Simulation summary

| Formula | Space group | Case | Method | Remark | Result | experiment |
|---|---|---|---|---|---|---|
| NiZn₃Zr₂ | P6₃/mmc | tantalum replacing zirconium (Ta_Zr), sublattice concentration 1/12 | HSE06 | - | DOS within ~0.4 eV of EF 0.612 states/eV per atom | - |
| ordered Cd₀.₂₅Zn₀.₇₅S(010) surface | Pmn2₁ | 13.4 Å slab | PBEsol | - | γ_surf 0.56 J m-2 | - |
| HgS₂SeZn₂(11-20) surface | R3m | 3.9 Å slab | LDA | doubtful: it includes the strain energy of another functional's geometry | γ_surf 0.40 J m-2 | - |
| Ni₂Si₂Sr | I4/mmm | - | r2SCAN | - | DOS within ~0.4 eV of EF 0.570 states/eV per atom | - |
| Mg3La2YAg3 | Amm2 | - | PBEsol | - | volume per atom 24.3 Å³/atom | - |
| Mg₃Nb₆O₁₁ | P-3m1 | bromine replacing oxygen (Br_O) (next to 1 Mg and 3 Nb), sublattice concentration 1/22 | r2SCAN | doubtful | net magnetic moment of the simulation cell (spin only) 0.055 μB; highest spin magnetic moment among all atomic sites 0.031 μB | - |
| MgAl2GeN4 | Pm | As substituting for N (next to 1 Al, 1 Ge and 2 Mg), 1 in 16 | HSE06 | - | energy of substitution 4.72 eV | - |
| α-Ga₂O₃ | R-3c | copper replacing gallium (Cu_Ga), sublattice concentration 1/16 | MGGAC | - | net magnetic moment of the simulation cell (spin only) 2.004 μB; highest spin magnetic moment among all atomic sites 1.039 μB | - |
| HfN₂Nb | Pbcm | neutral niobium-on-hafnium antisite defect (Nb_Hf), 32-site supercell, all Δμ = 0 relative to the elemental phases | r2SCAN | - | E_form 1.18 eV | - |
| Hf₂InZn₃ | Fmmm | neutral vacant hafnium site (Va_Hf) (next to 2 Hf, 2 In and 10 Zn), 36-site supercell, all Δμ = 0 relative to the elemental phases | N12 | doubtful: it includes the strain energy of another functional's geometry | E_form 2.58 eV | - |
| AlHf₆Mo | C2/m | - | PBEsol | - | DOS within ~0.4 eV of EF 0.891 states/eV per atom | - |
| CuNbO₃ | P2₁/c | - | PBEsol | - | volume per atom 10.9 Å³/atom | CuNbO3 (C2/m): volume 13.54 Å³/atom (diffraction) |
| C₃Sc₂W₂ | C2/m | - | r2SCAN | - | min. internuclear distance 2.035 Å | - |
| TaIr | Pmma | Cu substituting for Ta (site 2 of 2), 1 in 12 | PBEsol | - | energy of substitution 1.15 eV | - |
| HfTa2Ge2 | P4/mbm | - | r2SCAN | - | DOS within ~0.2 eV of EF 0.221 states/eV per atom | - |
| Al₂NP | P3m1 | neutral vacant nitrogen site (Va_N) (site 1 of 2), 32-atom simulation cell | r2SCAN | - | calculated HOMO-LUMO gap 0.000 eV | - |